When C2H5Cl in P21/c (at 2 GPa) is calculated with rVV10, the computed band gap is 5.24 eV.

When C12H12CrO6 in R3 (at 1 GPa) is calculated with HSE06+D3(BJ), the computed smallest direct gap is 4.467 eV.

When Sc2BiSbTe6 in Cm is calculated with r²SCAN+D3(BJ), the volume is 31.6 Å³/atom.

We ran PET-OMat-S (machine-learned potential) on CsMg3ZnSbAs2 in Pmm2 and found that its volume is 28.6 Å³/atom.

When SrBiFeNbO6 in R3 is calculated with PBE0-1/3, the largest spin moment on one atom is 3.706 μB.

We ran rigid-ion Morse (force field) on rock-salt CaO in Fm-3m (-3.6% biaxial strain in the (110) plane) and found that its energy relative to the unstrained cell is 26.70 meV/atom and its mean in-plane stress, positive in tension is -9.252 GPa.

When Cu2GeTe3 in Imm2 (+1% uniaxial strain along [001]) is calculated with DFT (r2SCAN), the density of states within about 0.2 eV of the Fermi level is 0.151 states/eV per atom.

When Na2PbSiSe4 in I-42m is calculated with LAK, the volume is 31.2 Å³/atom.

When C6I6 in P21/c (-2.25% biaxial strain in the (001) plane, other dimensions held) is calculated with HSE06+D3, the mean distance to the nearest neighbour is 1.745 Å, the shortest distance from I to its first shell of neighbours is 2.087 Å and the longest distance from I to its first shell of neighbours is 2.092 Å.

When Cr2In2C in P63/mmc is calculated with DFT-PBEsol, the density of states within about 0.2 eV of the Fermi level is 0.776 states/eV per atom, the spin polarisation near the Fermi level is -6.70 % and the largest spin moment on one atom is 0.254 μB.

We ran DFT-PBEsol on PtCu6Al7 in P2/m and found that its volume is 13.2 Å³/atom.

When Cu3Al5 in C2/m (at 4 GPa) is calculated with DFT (r2SCAN), the computed band gap is 0.00 eV.

We ran hybrid DFT (HSE06) on BaPdBi2 in Cmcm (on the lattice of BaPdSb2) and found that its density of states within about 0.2 eV of the Fermi level is 0.262 states/eV per atom.

We ran vdW-DF-cx on Mn2B in I4/mcm and found that its density of states within about 0.2 eV of the Fermi level is 0.807 states/eV per atom.

When Ti7In4 in R-3m (+0.5% uniaxial strain along [0001]) is calculated with MACE-MPA-0 (machine-learned potential), the volume is 19.3 Å³/atom.

We ran PET-OMat-S (machine-learned potential) on AlGa2N3 in P-3m1 (remark: doubtful: it includes the strain energy of another functional's geometry) and found that its formation energy is -0.39 eV/atom.

We ran hybrid DFT (HSE06) on In4GaN2As3 in Cm and found that its computed band gap is 0.00 eV.

When TaMoCo3Cu in R3m is calculated with DFT (r2SCAN), the density of states within about 0.2 eV of the Fermi level is 0.903 states/eV per atom, the spin polarisation near the Fermi level is -5.83 % and the largest spin moment on one atom is 1.910 μB.

When IrIn2 in Fddd is calculated with r²SCAN+SOC, the computed band gap is 0.00 eV.

We ran rVV10 on C12H10Cl2HgN2O4 in P-1 (at 2 GPa) and found that its volume is 10.1 Å³/atom. As measured, C12H10Cl2HgN2O4 (P-1) at ambient pressure has a volume of 11.63 Å³/atom (298 K, diffraction).

We ran r²SCAN+rVV10 on ZrSn2S2Se4 in Cm (at 2 GPa) and found that its computed band gap is 0.47 eV.

When Pt2Ni9Ge in I4/mmm (I4/mmm order with 56% unlike pairs) is calculated with SevenNet-l3i5 (machine-learned potential), the volume is 11.8 Å³/atom.

We ran WC on MnRh in Pm-3m and found that its net magnetic moment is 2.01 μB/atom.

When KInO2 in R-3m (on the lattice of AgInO2) is calculated with hybrid DFT (HSE06), the computed band gap is 2.22 eV.

When LiRhS2 in R-3m is calculated with hybrid DFT (HSE06), the computed smallest direct gap is 2.126 eV.

When NbMn8Ru3 in P3m1 is calculated with DFT (r2SCAN), the density of states within about 0.4 eV of the Fermi level is 1.072 states/eV per atom.

When Pb2Hg2S3Te in Amm2 is calculated with hybrid DFT (HSE06) (remark: doubtful), the mean electron effective mass is 0.35 m_e.

We ran DFT (r2SCAN) on Zr3Mn2Pd in P4/mmm and found that its formation energy is -0.20 eV/atom.

When Cu2ZnGaTe4 in I-4 is calculated with DFT-PBEsol, the elastic constant C33 is 74.78 GPa, the elastic constant C44 is 27.35 GPa, the Poisson's ratio (Hill average) is 0.343, the longitudinal speed of sound in a polycrystal is 3.709 km/s, the transverse speed of sound in a polycrystal is 1.815 km/s and the elastic Debye temperature is 204.1 K.

We ran DFT (r2SCAN) on LiCuVF6 in P312 (remark: doubtful) and found that its formation energy is -2.79 eV/atom.

When Nb2Ag in P4/nmm is calculated with DFT (r2SCAN), the density of states within about 0.2 eV of the Fermi level is 0.763 states/eV per atom.

When MnFe6Ge6 in P6/mmm is calculated with DFT (r2SCAN), the net magnetic moment is 1.30 μB/atom.